crystal  space group  case  theory  remark  result  experiment
(100) ordered In0.8Ga0.2Bi surface  I-4m2  thickness t = 4.8 Å  r2SCAN  doubtful: it includes the strain energy of another functional's geometry  surface energy 0.3 J/m²  -
ordered CaI0.25Br1.75  Cm  -  HSE06@PBE  -  theoretical band gap 5.2 eV  -
Mg6TeSeO12  R-3  -  PBEsol  -  static dielectric constant 9  -
Ti3VO8  Cmmm  neutral vacant Ti site (site 1 of 2), 24-atom supercell  HSE06  -  net spin moment of the cell 2 μB; largest spin moment on one atom 0.512 μB  -
Bi2Te3  R-3m  sheet, 2 ML  LDA  -  theoretical band gap 0.5 eV  Bi2Te3 (rhombohedral tetradymite, R-3m): band gap 0.14 eV (film, 10 layers, 300 K, ARPES)
(11-20) K4HgP2 surface  R-3m  thickness t = 5.6 Å  HSE06@PBE  -  theoretical smallest direct gap 1.107 eV  -
(010) TiMoCu2 surface  Pmn2_1  thickness t = 9.6 Å  vdW-DF  -  density of states within about 0.2 eV of the Fermi level 0.911 states/eV per atom  -
alpha-SnSe  -  sheet, 4 ML  LDA  -  ionization energy 4.6 eV  SnSe (orthorhombic (GeS-type, Pnma)): ionisation energy 4.92 eV ((100) face, XPS secondary cut-off)